HfSiC₂ (P3m1, No. 156) was studied in HSE06, where its theoretical band gap equals 1.92 eV. Within PBE, a sheet of alpha-GeSe (Pnma) (3 layers) (remark: doubtful) is found to have a hole mass (harmonic mean over directions) of 0.231 m_e. Within LDA, a sheet of WMoO6 (Amm2) (1 layer) (remark: doubtful) is found to have a work function of 8.31 eV. Within r2SCAN+rVV10, substitutional aluminum on the silicon site (site 1 of 3) in ordered Sn₀.₂₅Si₀.₂₅Ge₀.₅ (Pm, No. 6) (1 in 6) (remark: doubtful: it includes the strain energy of another functional's geometry) is found to have a substitution energy of -0.02 eV. ordered Al₀.₅In₀.₁₂₅Ga₀.₃₇₅N (P-4, No. 81) was studied in PBE, where its density equals 4.846 g/cm³, its mean distance to the nearest neighbour equals 1.935 Å, its lattice constant a equals 4.538 Å, its lattice constant c equals 9.052 Å, its mean distance from In to its 4 nearest neighbours equals 2.137 Å and its mean distance from Al to its 4 nearest neighbours equals 1.907 Å. Within PBE, the (010) CoNiGeSi surface (Pmn2₁, No. 31) (10.5 Å film) is found to have a work function of 4.48 eV. KMgAs (P6₃mc, No. 186) was studied in PET-OMat-S (machine-learned potential), where its formation energy equals -0.49 eV per atom. Within vdW-DF-cx, CuInSnO₄ (Imma, No. 74) is found to have a density of states within about 0.4 eV of the Fermi level of 0.252 states/eV per atom, a spin polarisation near the Fermi level of -31.06 % and a largest spin moment on one atom of 0.190 μB. Within LDA, a (010) film of TaNbN2 (about 12 Å thick (on the ordered crystal's own axes)) is found to have a work function of 4.22 eV. When InGaS3 (P61) is measured, the band gap is 2.73 eV (imaging spectroscopic ellipsometry). InGaS₃ (Cc, No. 9) was studied in PBE0@PBE, where its theoretical band gap equals 3.10 eV. Within PBE, Sn substituting for In in InGaAsBi (Pmm2) (25% Sn) is found to have a density of states within about 0.4 eV of the Fermi level of 0.189 states/eV per atom. Within MACE-MPA-0 (machine-learned potential), HfZrTiSiO₈ (Imm2, No. 44) is found to have a bulk modulus of 196 GPa. Pb substituting for Ga (6-fold site) in GaAlO3 (R3) (1 in 8) was studied in PBE, where its lattice constant a equals 5.075 Å, its lattice constant c equals 13.80 Å, its mean distance from the doped site to its 6 nearest neighbours equals 2.277 Å and its change in volume per atom equals 4.369 %. A neutral scandium-on-indium antisite (site 1 of 2) in ScIn₂AlO₆ (R3, No. 146) (40-atom cell, from the pure elements) was studied in LAK (remark: doubtful: it includes the strain energy of another functional's geometry), where its formation energy equals -4.68 eV. Experiment gives undoped CdS (F-43m) a band gap of 2.5 eV. Within HSE06@PBE, substitutional selenium on the sulfur site (site 2 of 4) in CdS (P6₃mc, No. 186) (1 in 24) is found to have a theoretical widest gap near the Fermi level of 1.861 eV and a theoretical gap between filled and empty levels of 1.861 eV. the (110) MgHfN₂ surface (I-42d, No. 122) (5.1 Å film) was studied in PBE, where its ionization potential equals 3.85 eV. the (001) InI surface (Cmcm, No. 63) (4.7 Å film) was studied in r2SCAN, where its electron affinity equals 3.24 eV. Within r2SCAN0, Ba₂HfSi₂O₈ (P4bm, No. 100) is found to have a theoretical band gap of 7.00 eV. Within HSE06@PBE, In₂AlN₃ (Imm2, No. 44) is found to have a theoretical widest gap near the Fermi level of 1.570 eV and a theoretical gap between filled and empty levels of 1.570 eV. In the lab, Cu (Fm-3m) shows a volume of 11.81 Å³/atom (diffraction). fcc Cu was studied in r2SCAN+rVV10, where its volume equals 11.3 Å³ per atom. Within PBEsol, substitutional oxygen on the nitrogen site (site 2 of 2) in delta3-MoN (12.5% O) is found to have a density of states within about 0.4 eV of the Fermi level of 0.387 states/eV per atom. Measurements on Sb2Se3 (orthorhombic, Pbnm setting, Pnma) find an ionisation energy of 5.13 eV ((100) face, XPS valence band edge and secondary electron cut-off). Within PBE+D3, a 2D sheet of Sb₂Se₃ (Pnma, No. 62) (1 layer) is found to have an ionization potential of 5.21 eV. Sn₃S₄Se₂ (C2/m, No. 12) was studied in HSE06@PBE, where its theoretical smallest direct gap equals 1.717 eV. The (010) surface of AlTaO4 (Pbcn) (5.7 Å film) was studied in PBE, where its surface energy equals 0.76 J/m².